Computed values

Measurements on Fe (Im-3m) find a C12 of 140 GPa (α, 298 K), a C44 of 117 GPa (single crystal, 298 K) and an ordered moment of 2.2 μB (for Fe, neutron scattering). We ran GGA-PBE on bcc Fe [Im-3m] (started as Fmmm) and found that its elastic modulus C12 is 152.2 GPa, its elastic modulus C44 is 96.46 GPa, its largest atomic spin magnetic moment is 2.162 μ_B and its structural energy difference ΔE relative to the bcc phase is 1.33 meV atom⁻¹.

We ran PBE0@PBE on Al3InB2N6 [Cm] (cell parameters taken from GaAl3B2N6) and found that its computed band gap is 3.3 eV.

We ran HSE06+D3(BJ) on Al4PAs2Sb [R3m] and found that its computed band gap is 1.1 eV.

We ran GGA-PBEsol on LaFe3B4O12 [R32] (+0.75% biaxial strain in the (0001) plane) (remark: not the ground state; doubtful) and found that its directional harmonic mean hole mass ⟨1/mh*⟩⁻¹ is 2.784 mₑ.

When rutile titanium dioxide [P4_2/mnm] ((001) biaxial strain, ε∥ = +1.5%, ε⊥ = 0) is calculated with GGA-PBEsol (remark: doubtful), the lowest Γ-point phonon frequency excluding acoustic modes (imaginary reported as negative) is -63.11 cm⁻¹.

We ran PBE+D3 on AgCsF2 [P4/mmm] and found that its conduction-band effective mass is 0.46 mₑ.

When unstrained AgI (sphalerite, F-43m) is measured, the refractive index is 2.22 (at 589 nm). When unstrained AgI (zincblende, F-43m) is measured, the electronic permittivity is 4.9. We ran PBE+D4 on AgI [F-43m] (-1.5% biaxial strain in the (001) plane) and found that its direction-averaged optical dielectric constant is 5.111 and its directionally averaged long-wavelength refractive index is 2.261.

When ordered HgSe0.5Te0.5 [P3m1] is calculated with GGA-PBE, the mass density is 7.447 g/cc, the average nearest-neighbor distance is 2.760 angstrom, the unit cell dimension a is 4.572 angstrom, the unit-cell parameter c is 7.488 angstrom and the mean distance between the mercury site and the 4 closest atoms is 2.804 angstrom.

When KNaNb2O6 (KNN) [R3m] is calculated with GGA-PBEsol (remark: doubtful), the conduction-band effective mass is 0.81 mₑ.

When Al3Cu3Ir2 [P-6m2] is calculated with GGA-PBE, the volume per atom is 15 Å³/atom.

We ran GGA-PBE on an ultrathin sheet of FeI2 (iron(II) iodide) (in-plane εxx = εyy = -1.2%) and found that its electron work function is 4.9 eV.

We ran GFN1-xTB (tight binding) on GeSi5 [Imm2] (uniaxial strain ε = +2% along [001]) (remark: without LO-TO splitting) and found that its ω_max(Γ) is 434 cm⁻¹.